DFT results

WC run on L12 scandium trialuminide (No. 221) (remark: doubtful: it includes the strain energy of another functional's geometry) finished: ΔH_f = -0.49 eV/atom; vs experimental value: formation enthalpy = -174 kJ/mol (L12 ordered cubic, 300 K)
revPBE run on AuCuSn2 (P-3m1) finished: ΔH_f = -0.02 eV/atom
SevenNet-0 (machine-learned potential) run on Co2P (Fm-3m) finished: ΔH_f = -0.57 eV/atom; vs experimental value: Co2P (Pnma): formation enthalpy = -45 kcal/mol, or -0.65 eV/atom (298 K)
PET-MAD-S 1.6 (machine-learned potential) run on InScAl2N4 (No. 166) finished: ΔH_f = -1.19 eV/atom
r2SCAN run on Hf2CuAl (No. 225) finished: ΔH_f = -0.21 eV/atom
PBEsol run on Sb3AlP4 (No. 115) finished: ΔH_f = 0.21 eV/atom
rSCAN run on BeZnS2 (No. 156) finished: ΔH_f = -1.08 eV/atom
PBEsol run on NiRu2Al3 (No. 164) finished: ΔH_f = -0.71 eV/atom
PBEsol run on Mo3Ag (Cmmm) finished: ΔH_f = 0.23 eV/atom
PET-OMat-S (machine-learned potential) run on NbWRhAl (No. 99) finished: ΔH_f = -0.25 eV/atom
MACE-MPA-0 (machine-learned potential) run on WTaGe2Si2 (No. 123) finished: ΔH_f = -0.17 eV/atom
MACE-MPA-0 (machine-learned potential) run on InBP2 (No. 166) finished: ΔH_f = 0.40 eV/atom